First-principles data

## Yb (space group No. 194)
DFT-LDA results
atomic volume: 33.8 A^3/atom
lab value: Yb (Fm-3m): volume = 41.28 Å³/atom (diffraction)

## WSnTe4 (space group No. 156)
rVV10 results
atomic volume: 30.2 A^3/atom

## MnTe2 (space group No. 205)
DFT (PBE) results
atomic volume: 24.9 A^3/atom
lab value: volume = 27.89 Å³/atom (diffraction)

## VNbCSi (space group No. 160), (0001) in-plane biaxial strain of -1.5%
PET-OMat-S (machine-learned potential) results
atomic volume: 12.8 A^3/atom

## RuRhCo2 (space group No. 8), (010) in-plane biaxial strain of +1%
DFT (PBE) results
atomic volume: 12.6 A^3/atom

## Ti4Mo4C5 (space group No. 8)
PET-OMAD-S (machine-learned potential) results
atomic volume: 11.8 A^3/atom

## InGa3O6 (space group No. 8), (100) in-plane biaxial strain of -2.4%
DFT (PBEsol) results
atomic volume: 11.1 A^3/atom

## Sb2SSeI2 (space group No. 31)
MACE-MPA-0+D3(BJ) (machine-learned potential) results
atomic volume: 30.9 A^3/atom

## Pb2SnS2Se (space group No. 44), (001) in-plane biaxial strain of -3%
DFT-LDA results
atomic volume: 23.9 A^3/atom

## Ni2Cu3Al2 (space group No. 160), (0001) in-plane biaxial strain of -1%
PET-OMat-S (machine-learned potential) results
atomic volume: 12.2 A^3/atom

## HgZnS2 (space group No. 160)
PET-MAD-S 1.6+D3(BJ) (machine-learned potential) results
atomic volume: 22.3 A^3/atom

## TaMoCo6 (space group No. 123), under 5 GPa pressure
DFT (PBEsol) results
atomic volume: 11.2 A^3/atom